rhombohedral ordered In0.5Ga0.5P0.5As0.5 (R3m), (11-20) facet, slab thickness = 8.1 Å by PBE+D3(BJ) → electron affinity 3.89 eV
Sc2GaN3, (10-10)-oriented slab, film thickness ~8 Å, {211}-oriented with respect to the parent cubic axes, Al in place of the outermost Sc by GLLB-SC → calculated electronic band gap 2.18 eV
zinc-blende GaP (F-43m), (110) surface, 11.5 Å film by DFT-PBE → IP 5.36 eV [experiment: ionisation energy 6.01 eV ((110) face)]
AlAs by DFT-HSE06 → calculated electronic band gap 2.18 eV [experiment: band gap 2.16 eV (cubic, indirect)]
hexagonal LaCrGe3 (P6_3/mmc), Sr dopant on a La site (SrLa), 25% Sr doping by DFT-r2SCAN → DOS within ~0.4 eV of EF 0.304 states/eV per atom, spin polarization near the Fermi level 15.01 %, M_tot per cell 7.263 μ_B, highest spin moment of any atom 2.432 μ_B
monoclinic ordered GeS0.25Te0.25Se0.5 (Pm) by r2SCAN+rVV10 → V/N 24.4 Å³ per atom
GeAs2-type SiP2, 2D form, 1-layer-thick film by HSE06@PBE → IP 6.06 eV
orthorhombic TaMoC2 (Imm2), (1 0 0) facet, slab thickness = 7.4 Å by PET-OMAD-S (machine-learned potential) → E_surf 3.19 J/m²